Calculations on Na3 Sb1 Sm2 Te6 (C2/m) with hybrid DFT (HSE06) (remark: 4f levels left out) yield a calculated least direct gap of 2.35 eV, a calculated band gap with spin-orbit coupling of 2.09 eV and a calculated least direct gap with spin-orbit coupling of 2.18 eV. Calculations on AgBi$_{2}$O$_{6}$Ta (No. 14) with DFT (r2SCAN) yield a calculated least direct gap of 2.85 eV and a calculated band gap with spin-orbit coupling of 2.17 eV. With r2SCAN+rVV10, we obtain for Fr$_{2}$H$_{2}$Po (No. 15) a calculated least direct gap of 2.66 eV, a calculated band gap with spin-orbit coupling of 2.01 eV and a calculated least direct gap with spin-orbit coupling of 2.09 eV. With hybrid DFT (HSE06), we obtain for C$_{14}$H$_{28}$N$_{2}$O$_{6}$ (No. 2) a calculated least direct gap of 6.84 eV and a calculated band gap with spin-orbit coupling of 6.81 eV. Calculations on Ag$_{4}$Bi$_{2}$O$_{5}$ (No. 52) with hybrid DFT (HSE06) yield a calculated least direct gap of 2.91 eV, a calculated band gap with spin-orbit coupling of 2.75 eV and a calculated least direct gap with spin-orbit coupling of 2.77 eV. With r2SCAN+U, we obtain for CCeFO$_{3}$ (No. 190) a calculated least direct gap of 1.93 eV. Calculations on LiBaPO4 (P63) with hybrid DFT (HSE06) yield a calculated least direct gap of 6.63 eV and a calculated band gap with spin-orbit coupling of 6.47 eV. With hybrid DFT (HSE06), we obtain for Cd$_{3}$Cl$_{8}$Na$_{2}$ (No. 12) a calculated least direct gap of 5.07 eV and a calculated band gap with spin-orbit coupling of 5.07 eV. Calculations on Ti2I3Br3 (Pm) with r2SCAN+U+rVV10 yield a calculated least direct gap of 1.48 eV and a calculated band gap with spin-orbit coupling of 1.44 eV. With hybrid DFT (HSE06), we obtain for BaH$_{9}$Re (No. 63) a calculated least direct gap of 5.10 eV, a calculated band gap with spin-orbit coupling of 4.85 eV and a calculated least direct gap with spin-orbit coupling of 4.85 eV. Calculations on Hg3AsS4Cl (P63mc) with hybrid DFT (HSE06) yield a calculated least direct gap of 2.73 eV, a calculated band gap with spin-orbit coupling of 2.34 eV and a calculated least direct gap with spin-orbit coupling of 2.72 eV. When it is measured, the optical gap is 2.41 eV (taken as an indirect gap, at room temperature, from a Tauc plot of absorption, on a single crystal). With hybrid DFT (HSE06), we obtain for Ba$_{3}$Fe$_{3}$O$_{14}$Si$_{2}$Ta (No. 150) a calculated least direct gap of 4.28 eV and a calculated band gap with spin-orbit coupling of 4.09 eV. Calculations on Ba3Ca(CN2)N2 (Pnma) with hybrid DFT (HSE06) yield a calculated least direct gap of 2.32 eV and a calculated band gap with spin-orbit coupling of 2.27 eV. Calculations on C6H5AgN2O2S (P212121, orthorhombic) with hybrid DFT (HSE06) yield a calculated least direct gap of 3.40 eV and a calculated band gap with spin-orbit coupling of 3.36 eV. With hybrid DFT (HSE06), we obtain for C$_{15}$H$_{10}$BrFO$_{3}$S (No. 2) a calculated least direct gap of 4.17 eV and a calculated band gap with spin-orbit coupling of 4.14 eV. With hybrid DFT (HSE06), we obtain for Br$_{6}$CsHPu (No. 1) a calculated least direct gap of 2.10 eV.